When Cu2InScO4 (P-3m1) is calculated with PBE+U+D3(BJ), the bulk modulus B is 129 GPa.
We ran GGA-PBEsol on Pb2Zn2S3Te (P3m1) (remark: doubtful: it includes the strain energy of another functional's geometry) and found that its ΔEf is -0.42 eV atom⁻¹.
We ran GGA-PBEsol on Zr3NbC4 (No. 166) (+2% biaxial strain in the (0001) plane) and found that its density of states within about 0.2 eV of the Fermi energy is 0.277 states/eV per atom, its elastic strain energy is 15.47 meV/atom and its average in-plane normal stress (+ tensile, − compressive) is 9.976 GPa.
We ran MACE-MPA-0 (machine-learned potential) on Sn2HfNbO6 (No. 225) and found that its c11 is 264.5 GPa, its c12 is 101.0 GPa and its c44 is -78.21 GPa.
We ran PBE+D3(BJ) on zinc-blende ZnS (F-43m) and found that its cell volume per atom is 19.5 Å³ per atom. As measured, it has a volume of 20.51 Å³/atom (diffraction).
When NbP (Fm-3m) is calculated with GGA-PBEsol, the bulk modulus B is 186 GPa. In experiments on NbP (I41md), the bulk modulus is 207 GPa (synchrotron XRD in a diamond anvil cell).
We ran GFN1-xTB (tight binding) on In8P7As (No. 146) (-3.6% uniaxial strain along [0001]) and found that its cell volume per atom is 23.6 Å³ per atom.
When BaPbF4 (No. 166) is calculated with r²SCAN, the ΔEf is -3.40 eV atom⁻¹.
When orthorhombic strontium zirconate (No. 62) is calculated with r2SCAN+rVV10 (remark: doubtful: it includes the strain energy of another functional's geometry), the ΔEf is -3.70 eV atom⁻¹. In the lab, SrZrO3 (Pnma) shows a formation enthalpy of -1767.3 kJ/mol (298 K).
We ran PBE+D3(BJ) on α-magnesium chloride (+2.4% biaxial strain in the (0001) plane, other dimensions held) and found that its average nearest-neighbor distance ⟨dNN⟩ is 2.527 Å, its shortest Mg nearest-neighbour distance is 2.527 Å and its maximum distance from Mg to its first-shell neighbors is 2.527 Å.
We ran GGA-PBE on NbMoN2 (No. 164) and found that its density of states within about 0.2 eV of the Fermi energy is 0.405 states/eV per atom and its mean carrier speed at the Fermi energy is 5.840 10⁵ m/s.
When As2Sb2S3Te3 (No. 8) is calculated with PBE+D3(BJ), the cell volume per atom is 25.3 Å³ per atom.
We ran PBE+U on LuEuAu2In (No. 136) and found that its magnetization M is 1.44 μ_B/atom.
We ran LDA (VWN) on CdSnO2 (P4mm) and found that its calculated band gap is 0.38 eV.
When Ba8Bi4OH2 (No. 139) is calculated with GGA-PBEsol, the calculated band gap is 0.47 eV.
We ran r²SCAN on CdScInO4 (No. 160) (+3% uniaxial strain along [0001]) and found that its calculated minimum direct energy gap is 1.531 eV.
We ran GGA-PBEsol on B2NP (No. 160) (+2% biaxial strain in the (0001) plane, other dimensions held) and found that its calculated minimum direct energy gap is 1.287 eV.
We ran DFT-LDA on YTaO4 (yttrium tantalate) (No. 115) and found that its calculated band gap is 2.31 eV. When YTaO4 (phase not stated) is measured, the optical gap is 5.0 eV (luminescence excitation spectrum).
When Mg2HfZrO6 (P4/mmm) is calculated with revTPSS (remark: doubtful: it includes the strain energy of another functional's geometry), the ΔEf is -2.57 eV atom⁻¹.
We ran r²SCAN on Mg2Cd2ZnHgTe6 (No. 1) (C2 order with 50% unlike pairs) and found that its cell volume per atom is 33.6 Å³ per atom.
We ran MACE-MPA-0 (machine-learned potential) on HfMoN2 (No. 156) and found that its bulk modulus B is 317 GPa.
When Sn2GeSiO8 (No. 115) is calculated with GGA-PBEsol (remark: doubtful), the hole effective mass (harmonic mean over directions) is 3.443 m₀.
When InGa3As4 (Cm) (Cm order with 46% unlike pairs) is calculated with GGA-PBEsol (remark: doubtful: the gap is so narrow that the bands may be crossed or inverted), the calculated band gap is 0.10 eV. Measurements on In0.25Ga0.75As (alloy, F-43m) find a band gap of 1.18 eV (film, strained on GaAs, optical measurement).
When RbKSn2O3 (No. 166) (+1% biaxial strain in the (0001) plane) is calculated with GGA-PBEsol (remark: without LO-TO splitting), the ω_max(Γ) is 662 1/cm.